DFT results

## CdZnAl<sub>2</sub>Ga<sub>2</sub>O<sub>8</sub> (space group Imm2)
MACE-MPA-0 (machine-learned potential) results
compression modulus: 165 GPa

## Ga<sub>5</sub>AlP<sub>3</sub>As<sub>3</sub> (space group Pm)
GFN1-xTB (tight binding) results
compression modulus: 63 GPa

## Fe3PtPd2 (space group P4/mmm)
GGA-PBE results
compression modulus: 179 GPa

## SrCaTi<sub>2</sub>O<sub>6</sub> (space group Fm-3m)
r²SCAN results
compression modulus: 192 GPa

## L10 PdAu
PET-MAD-S 1.6 (machine-learned potential) results
compression modulus: 142 GPa

## ordered CuBr<sub>0.75</sub>Cl<sub>0.25</sub> (space group P-43m)
PBE+SOC results
compression modulus: 44 GPa

## Ir<sub>3</sub>RuRh<sub>6</sub>Ni<sub>2</sub>Al<sub>12</sub> (space group Fmm2)
SevenNet-l3i5 (machine-learned potential) results
compression modulus: 196 GPa

## Ga<sub>3</sub>PAsSb (space group Cm)
PET-MAD-S 1.6 (machine-learned potential) results
compression modulus: 62 GPa

## ScYN<sub>2</sub> (space group C2)
PET-OMat-S+D3(BJ) (machine-learned potential) results
compression modulus: 176 GPa

## ZnSiN2 (space group R3m)
GGA-PBE results
compression modulus: 168 GPa

## In<sub>6</sub>P<sub>4</sub>SbAs (space group C2)
GFN1-xTB (tight binding) results
compression modulus: 58 GPa

## ZrTiGe<sub>2</sub>O<sub>8</sub> (space group Immm)
MACE-MPA-0 (machine-learned potential) results
compression modulus: 193 GPa

## Nb<sub>3</sub>CN<sub>2</sub> (space group I4/mmm)
GGA-PBEsol results
compression modulus: 322 GPa

## CuGaSSe (space group Cc)
GGA-PBE results
compression modulus: 67 GPa

## K<sub>4</sub>PtNi (space group R-3m)
PET-OMat-S (machine-learned potential) results
compression modulus: 11 GPa

## Mn<sub>3</sub>Fe<sub>2</sub>Pt<sub>3</sub>Ni<sub>4</sub> (space group Pm)
PET-OMat-S (machine-learned potential) results
remark: not the ground state
compression modulus: 136 GPa

## La<sub>4</sub>Ag<sub>8</sub>Mg<sub>3</sub>In (space group Pm-3m)
PET-MAD-S 1.6 (machine-learned potential) results
compression modulus: 59 GPa

## CuZnO<sub>2</sub> (space group P3m1)
MACE-MPA-0 (machine-learned potential) results
compression modulus: 126 GPa

## Hf<sub>2</sub>ZrSi<sub>3</sub>O<sub>12</sub> (space group P1)
SevenNet-0 (machine-learned potential) results
compression modulus: 48 GPa

## ordered SrSe<sub>0.25</sub>S<sub>0.75</sub> (space group Pm-3m)
r2SCAN+D3(BJ) results
compression modulus: 52 GPa

## CoNiPt<sub>6</sub>Si<sub>8</sub> (space group Cm)
PET-OMat-S (machine-learned potential) results
compression modulus: 176 GPa

## MgInGaSnN<sub>4</sub> (space group Pm)
GGA-PBEsol results
compression modulus: 140 GPa

## VGeO<sub>4</sub> (space group Cmmm)
MACE-MPA-0 (machine-learned potential) results
compression modulus: 197 GPa

## Li2AgCu2Cl5 (space group C2/m)
GGA-PBE results
compression modulus: 18 GPa

## Sn<sub>2</sub>CGe (space group R3m)
PET-OMat-S (machine-learned potential) results
compression modulus: 62 GPa

## InGaAlAs<sub>3</sub> (space group P3m1)
GGA-PBEsol results
compression modulus: 64 GPa

## Fe2CoNi (space group P4/mmm)
EAM (force field) results
compression modulus: 157 GPa

## Si<sub>6</sub>GeC<sub>3</sub>Sn<sub>2</sub> (space group P1)
GGA-PBEsol results
compression modulus: 85 GPa

## rock salt lithium bromide (space group Fm-3m)
LDA results
compression modulus: 33 GPa
experiment: bulk modulus = 26.3 GPa (4.2 K)

## MnRuP<sub>2</sub> (space group Pmn2<sub>1</sub>)
MACE-MPA-0 (machine-learned potential) results
compression modulus: 189 GPa

## GeSn3O8 (space group P2/m)
SevenNet-l3i5+D3(BJ) (machine-learned potential) results
compression modulus: 189 GPa

## zinc blende copper monochloride (space group F-43m)
GFN1-xTB (tight binding) results
compression modulus: 60 GPa
experiment: bulk modulus = 39.3 GPa (sphalerite)